With PBEsol, we obtain for rhombohedral KYS₂ [R3̄m] a computed lowest direct bandgap of 2.877 eV.

Calculations on tetragonal ordered Cd₀.₆Hg₀.₄Se [I4̄m2] (biaxially strained by -3.6% in the (110) plane, cell otherwise fixed) with vdW-DF-C09 (remark: doubtful: the gap is so narrow that the bands may be crossed or inverted) yield a computed lowest direct bandgap of 0.083 eV.

Calculations on chalcopyrite CuGaSe2 [I-42d] with PBEsol yield a computed lowest direct bandgap of 0.229 eV. Experimentally, it has a band gap of 1.68 eV (chalcopyrite, 300 K).

Calculations on monoclinic Na₂In₂GeS₆ [Cc] ([001] axis strained uniaxially by -1.6%) with HSE06@PBE yield a computed lowest direct bandgap of 3.315 eV. Experiment gives unstrained Na2In2GeS6 (Cc) a band gap of 3.17 eV (powder, 298 K, UV-vis diffuse reflectance).

With HSE06@PBE, we obtain for orthorhombic Bi₂Se₃ [Pnma] (biaxially strained by -2.4% in the (010) plane) a computed lowest direct bandgap of 1.203 eV. As measured, unstrained Bi2Se3 (tetradymite, R-3m) has a band gap of 0.27 eV (298 K).

Calculations on tetragonal ordered In₀.₅Al₀.₅Sb [I4̄2d] (biaxially strained by +2% in the (001) plane) with HSE06 yield a computed lowest direct bandgap of 0.944 eV.

Calculations on rhombohedral HgCdSeTe [R3m] (constrained to the HgZnSeTe lattice) with PBE0 yield a computed lowest direct bandgap of 1.063 eV.

Calculations on rhombohedral AlScCl₆ [R3] with revPBE yield a computed lowest direct bandgap of 3.800 eV.

With PBEsol, we obtain for rhombohedral ordered CdS₀.₈Se₀.₂ [R3m] (biaxially strained by -1.6% in the (101̄0) plane) a computed lowest direct bandgap of 0.628 eV.

Calculations on orthorhombic GeSi₂O₆ [C222] (biaxially strained by -1% in the (001) plane) with r²SCAN+rVV10 yield a computed lowest direct bandgap of 5.360 eV.

With GW (G₀W₀@PBE), we obtain for orthorhombic ordered W₀.₂₅Mo₀.₇₅Se₂ [Pmm2] a computed lowest direct bandgap of 1.590 eV.

With PBE0, we obtain for orthorhombic KAg₂Cl₃ [Immm] (constrained to the KNa₂Cl₃ lattice) a computed lowest direct bandgap of 3.933 eV.

Calculations on tetragonal ordered Sc₀.₅In₀.₅N [P4/mmm] (uniaxial [100] strain of -1.5%, laterally clamped) with GW (G₀W₀@PBEsol) yield a computed lowest direct bandgap of 1.667 eV.

With r2SCAN, we obtain for tetragonal ZnLa₂O₄ [I4/mmm] (under +3.38% shear between [110] and [001]) a computed lowest direct bandgap of 3.466 eV.

With PBE, we obtain for tetragonal Sr₂HfSnO₆ [P4/mmm] (at p = 10 GPa) a computed lowest direct bandgap of 3.719 eV.

With GW (G₀W₀@LDA), we obtain for trigonal ZrSnS₃Se [P3m1] ([11̄00] axis strained uniaxially by +1.5%) a computed lowest direct bandgap of 1.726 eV.